{"formula": "CuRbS", "sg": "I4/mmm", "case": "initial structure: I4/mmm", "xc": "PBEsol", "remark": "without LO-TO splitting", "highest zone-center phonon [cm⁻¹]": 423}
{"formula": "AlCoIrZr", "sg": "F-43m", "xc": "PBEsol", "remark": "without LO-TO splitting", "highest zone-center phonon [cm⁻¹]": 287}
{"formula": "ordered CrS1.5Se0.5", "sg": "P3m1", "xc": "PET-MAD-S 1.6+D3(BJ) (machine-learned potential)", "remark": "without LO-TO splitting", "highest zone-center phonon [cm⁻¹]": 505}
{"formula": "AuF6NO2", "sg": "P2/m", "xc": "rVV10", "remark": "without LO-TO splitting", "highest zone-center phonon [cm⁻¹]": 2308}
{"formula": "Ge3La2Pt", "sg": "Imm2", "xc": "PBEsol", "remark": "without LO-TO splitting", "highest zone-center phonon [cm⁻¹]": 246}
{"formula": "MgZn2Zr", "sg": "P4/mmm", "xc": "HSE06", "remark": "without LO-TO splitting", "highest zone-center phonon [cm⁻¹]": 232}
{"formula": "Al2CoFe", "sg": "Fm-3m", "xc": "LDA", "remark": "without LO-TO splitting", "highest zone-center phonon [cm⁻¹]": 378}
{"formula": "Bi2O2Te", "sg": "I4/mmm", "xc": "HSE06", "remark": "without LO-TO splitting", "highest zone-center phonon [cm⁻¹]": 399}
{"formula": "ordered Cd0.6Zn0.4S0.8Se0.2", "sg": "R3m", "case": "-1.5% strain along the [11-20] axis, no transverse cell relaxation", "xc": "PBEsol", "remark": "without LO-TO splitting", "highest zone-center phonon [cm⁻¹]": 336}
{"formula": "rock-salt InN", "sg": "Fm-3m", "case": "(110)-plane biaxial strain: -0.8%", "xc": "PET-OMAD-S (machine-learned potential)", "remark": "without LO-TO splitting", "highest zone-center phonon [cm⁻¹]": 320, "experiment": "InN (F-43m): highest zone-centre phonon = 457 cm⁻¹ (film, Raman scattering)"}
{"formula": "BaClLuO6", "sg": "P312", "xc": "PBEsol", "remark": "without LO-TO splitting", "highest zone-center phonon [cm⁻¹]": 659}
{"formula": "CTa2Zn", "sg": "R-3m", "xc": "HSE06", "remark": "without LO-TO splitting", "highest zone-center phonon [cm⁻¹]": 705}
{"formula": "ordered Sr0.5Ca0.5IrFeSi2", "sg": "C222", "xc": "r²SCAN", "remark": "without LO-TO splitting", "highest zone-center phonon [cm⁻¹]": 452}
{"formula": "Cu3Ge2Ir4", "sg": "P-3m1", "xc": "PBEsol", "remark": "without LO-TO splitting", "highest zone-center phonon [cm⁻¹]": 251}
{"formula": "CuLaS2", "sg": "P3m1", "case": "under 2 GPa pressure", "xc": "r²SCAN+D3(BJ)", "remark": "without LO-TO splitting", "highest zone-center phonon [cm⁻¹]": 343}
{"formula": "Al3MnRh2", "sg": "P4/mmm", "case": "(110)-plane biaxial strain: +1%", "xc": "PBEsol", "remark": "without LO-TO splitting", "highest zone-center phonon [cm⁻¹]": 400}